DFT results

Calculations on Pb3Ge2Te5 (R-3m) ((10-10) in-plane biaxial strain of +2%) with PBEsol yield a (10-10) out-of-plane strain of -1.634 %.
Calculations on Zr2HfGeO8 (I-4) with PBE (remark: doubtful: it includes the strain energy of another functional's geometry) yield an E_form of -3.0 eV atom⁻¹.
With PET-OMat-S (machine-learned potential), we obtain for Ni9Pt2Fe (P4/mmm) (ε_[001] = +2%, uniaxial) a strain energy of 2.329 meV atom⁻¹ and a uniaxial tensile stress (negative in compression) of 3.233 GPa.
With r²SCAN, we obtain for alpha-lithium nitride ((0001) in-plane biaxial strain of +1%) a strain energy of 1.075 meV atom⁻¹ and an average in-plane stress (σ_xx + σ_yy)/2 (tensile > 0) of 1.547 GPa.
Calculations on Cu3In3N2Bi2 (P4mm) with PBEsol yield an E_form of 0.4 eV atom⁻¹.
With PBE, we obtain for AlGa2InO6 (Cm) ((010) in-plane biaxial strain of -1.5%) a computed E_g^dir of 2.140 eV.
With r²SCAN, we obtain for InLiOTe (Pmm2) ((001) in-plane biaxial strain of -0.75%) (remark: doubtful: it relaxed to a cell whose proportions differ from the given one's by over 8%) a lowest zone-center optical phonon frequency (negative if imaginary) of 59.43 cm-1.
With PBEsol, we obtain for ZnAl2O4 spinel (Fd-3m) (+2.4% biaxial strain in the (001) plane, other dimensions held) a strain energy of 14.05 meV atom⁻¹ and an average in-plane stress (σ_xx + σ_yy)/2 (tensile > 0) of 9.682 GPa.
Calculations on ScGaN2 (Pna21) with PET-OMAD-S (machine-learned potential) yield an E_form of -1.2 eV atom⁻¹.
With PBE, we obtain for Al2LaGe2 (P-3m1) ((0001) in-plane biaxial strain of -0.75%) (remark: without LO-TO splitting) a highest optical phonon frequency at Γ of 284 cm-1.
Calculations on Al2CuNi (P4/mmm) ((100) in-plane biaxial strain of +0.5%) with PBEsol yield a DOS within ~0.2 eV of E_F of 0.222 states/eV per atom, a Fermi velocity averaged over the Fermi surface of 9.252 10⁵ m/s, a strain energy of 0.383 meV atom⁻¹ and an average in-plane stress (σ_xx + σ_yy)/2 (tensile > 0) of 0.934 GPa.
With PBE, we obtain for IrMn3C (P-4m2) an E_form of -0.1 eV atom⁻¹.
Calculations on GeCO4 (F-43m) with r²SCAN yield a crystallographic density D_x of 2.760 g/cm^3, a mean nearest-neighbour (NN) spacing of 1.425 angstrom, an a of 7.098 angstrom and an average distance from the C site to its 4 nearest neighbors of 1.370 angstrom.
With PBEsol, we obtain for tetragonal strontium zirconium oxide (I4/mcm) a cell volume per atom of 14 Å^3/atom. Measurements on SrZrO3 (Pnma) find a volume of 13.79 Å³/atom (diffraction).
Calculations on BiO2 (P42/mnm) (+2.4% uniaxial strain along [001]) with PBEsol yield a computed energy band gap of 0.0 eV. As measured, unstrained BiO2 (C2/c) has an optical gap of 2.0 eV (at an unstated temperature).
With PBEsol, we obtain for ordered AlAs0.75Sb0.25 (Pmm2) ((100) in-plane biaxial strain of -0.8%) a cell volume per atom of 24 Å^3/atom.